Computed values

When Cu12OTe8 (F-43m, cubic) is calculated with r2SCAN meta-GGA, the max. atomic moment is 0.29 Bohr magnetons, the saturation magnetization is 0.03 T and the Fermi-level spin polarization magnitude is 1 %.
When MoNb2Se (P4/nmm, tetragonal) (spin-orbit: if heavy) is calculated with r2SCAN meta-GGA, the Allen-Dynes logarithmic average frequency ωln (r2SCAN, any SOC correction included) is 15.8 meV, the r2SCAN London penetration depth λL in the clean limit, including any SOC correction is 92 nm, the ξ_clean (r²SCAN, incl. spin-orbit coupling correction, if any) is 20 nm, the relative spread of the superconducting gap over the Fermi surface (r2SCAN, with any SOC correction) is 79 % and the λ⟨ω²⟩ (r2SCAN, with any SOC correction) is 327 meV².
We ran r2SCANh on Cu4B9Se9 (P-1) and found that its magnetization M is 0.0 μ_B/atom.
When CuAu-ordered AlCuSe2 (P-4m2, tetragonal) (carriers: electrons) is calculated with full matrix elements in PBEsol, on HSE06's bands, the electron mobility calculated with full electron–phonon matrix elements is 1100 cm²/Vs.
When Tc2VSi(103) surface (P4/mmm, tetragonal) is calculated with DFT (PBEsol), the E_surf is 2.8 J m⁻².
Experimentally, NbN (hexagonal epsilon-NbN, P63/mmc) has a bulk modulus of 373.3 GPa (ceramic, 300 K, ultrasonic interferometry). When delta′-NbN (P63/mmc, hexagonal) is calculated with r2SCAN meta-GGA, the bulk modulus B is 334 GPa.
We ran r2SCAN meta-GGA on ThScGe2 (Pmmn) and found that its shear modulus G is 31 GPa and its elastic modulus (E) is 83 GPa.
We ran r2SCAN+rVV10 on Sb2Te2S (R-3m) and found that its shear modulus G is 20 GPa and its elastic modulus (E) is 49 GPa.
When GeSb2(10-10) surface (P-3m1, trigonal) is calculated with r2SCAN+rVV10, the E_surf is 0.6 J m⁻².
We ran r2SCAN meta-GGA on GaCoEr (Pnma, orthorhombic) (remark: 4f moments left out) and found that its magnetization M is 0.0 μ_B/atom.
When RuLiO3 (R3c, rhombohedral) is calculated with r2SCAN, with HSE06's ε∞, the ω_max(Γ) with LO–TO splitting is 806 cm⁻¹ and the highest principal index of refraction is 3.60.
We ran strained cells' stresses (r2SCAN) on Ga2Ag2TeS3 (C2, monoclinic) and found that its AMSET input longitudinal modulus is 84 GPa.